Computed values

When KGdPdO3 (C2/m) is measured, the volume is 15.04 Å³/atom (294 K, diffraction). KGdPdO$_3$ (potassium gadolinium palladium oxide) [C2/m] was studied in r2SCAN, where its volume equals 15.1 Å³ per atom.

Within r2SCAN, Ni$_4$PdPt intermetallic [Amm2] is found to have a volume of 12.2 Å³ per atom.